DFT results

cubic spinel ZnGa₂O₄ | RPBE | low-frequency dielectric constant 13; vs observed: static permittivity 9.8 (spinel, ceramic)
zinc-blende ZnS | BLYP | low-frequency dielectric constant 10; vs observed: static permittivity 8.1 (zincblende)
LiAl(PO4)(OH) (space group P-1) | DFT (PBEsol) | low-frequency dielectric constant 7
perovskite SmScO₃ | DFT (PBEsol) | low-frequency dielectric constant 25; vs observed: static permittivity 18 (perovskite, single crystal)
orthorhombic BaZnF₄ (space group Cmc2₁) | r2SCAN+D3 | low-frequency dielectric constant 12
monoclinic La₂MgTiO₆ (space group P2₁/c) | RPBE | low-frequency dielectric constant 41; vs observed: static permittivity 27.6 (complex perovskite, at microwave frequency)
monoclinic Ba₃V₄O₁₃ (space group C2/c) | revPBE (remark: it relaxed far from the starting structure) | low-frequency dielectric constant 12; vs observed: static permittivity 9.6 (polycrystal, microwave dielectric measurement)
monoclinic BaTi₅O₁₁ (space group P2₁/c) | DFT (PBEsol) | low-frequency dielectric constant 51; vs observed: static permittivity 42 (monoclinic, ceramic, microwave frequency)
chalcopyrite CuGaS₂ | DFT (PBEsol) | low-frequency dielectric constant 11; vs observed: static permittivity 9.53 (average over crystal directions)
double perovskite Ba₂GdNbO₆ (space group I4/m) | B3LYP | low-frequency dielectric constant 54; vs observed: static permittivity 40 (Hakki-Coleman resonator)
orthorhombic InI (space group Cmcm) | BLYP (remark: it relaxed far from the starting structure) | low-frequency dielectric constant 27; vs observed: static permittivity 26 (orthorhombic, 298 K)
α-SnSe (space group Pnma) | PBE0 | low-frequency dielectric constant 26; vs observed: static permittivity 45 (orthorhombic, distorted NaCl)
cubic ScF₃ (space group Pm3̄m) | PBE+D3 | low-frequency dielectric constant 9
antifluorite Mg₂Sn | HSEsol | low-frequency dielectric constant 23; vs observed: static permittivity 23.75
calcite CaCO3 (space group R-3c) | RPBE | low-frequency dielectric constant 9; vs observed: static permittivity 8 (calcite, typical rounded value, at MHz to GHz)
wurtzite GaN (space group P63mc) | HSE06+D3 | low-frequency dielectric constant 9; vs observed: static permittivity 9 (wurtzite)